Calculated properties

PBE+U predicts that FeBr2 (P42/mnm) (remark: not the ground state) has a total magnetic moment per atom of 1.33 Bohr magnetons per atom. In the lab, FeBr2 (P-3m1) shows a saturation moment per atom of 1.416 μB (in a saturating field, 4.2 K, magnetization above the metamagnetic transition at 3.15 T).

r2SCAN+D3(BJ) predicts that Cd1 Cl2 (R-3m) (+1.5% [1-100]/[0001] shear strain) has a computed lowest direct bandgap of 4.316 eV. Experiment gives unstrained Cd1 Cl2 (R-3m) a band gap of 6.4 eV (single crystal, near-normal-incidence reflectance).

MACE-MPA-0 (machine-learned potential) gives Li2 Nb1 O6 Ta1 (R3) (+2.25% biaxial strain in (10-10), no Poisson relaxation) a strain energy of 5.996 meV/atom and a direction-averaged in-plane stress σip (positive for tension) of 3.447 GPa.

PBE+U gives Cs4CrSbO5 (Cm) a mean atomic volume of 29.2 Å^3/atom.

PBE+D3(BJ) predicts that InTe (P63/mmc) (-3.6% biaxial strain in the (0001) plane, other dimensions held) has a mean distance to the closest neighbouring atom of 2.790 Å, a distance from tellurium to the closest atom in its first coordination shell of 2.821 Å and a maximum first-shell Te–neighbour separation r_max of 2.821 Å.

PBE+D3(BJ) predicts that Pt1 S4 Ta1 (P2/m) has an average DOS within approximately ±0.2 eV of the Fermi level of 0.557 states/eV per atom.

LDA predicts that Ti5AlI2 (I4/mmm) (-1% uniaxial strain along [001]) has a mean atomic volume of 20.6 Å^3/atom.

GW (G₀W₀@PBE) gives wurtzite AlN (P63mc) (+2.25% [1-100]/[0001] shear strain) a computed lowest direct bandgap of 5.623 eV. As measured, unstrained AlN (2H, P63mc) has a band gap of 6.2 eV (300 K).

revTPSS gives Pd2 Pt3 Ru1 Si3 (Amm2) (lattice fixed to that of RuPd2Ni3Si3) an average DOS within approximately ±0.2 eV of the Fermi level of 0.419 states/eV per atom.

PET-OMat-S (machine-learned potential) gives Cd4 S1 Se1 Te2 (P3m1) a mean atomic volume of 32.0 Å^3/atom.

r²SCAN predicts that AgNiPI (R3m) has an average DOS within approximately ±0.2 eV of the Fermi level of 0.491 states/eV per atom and an avg. Fermi velocity vF of 3.386 10⁵ m/s.

SevenNet-l3i5 (machine-learned potential) predicts that HfNbO4 (R-3m) has a ΔHf of -2.83 eV per atom.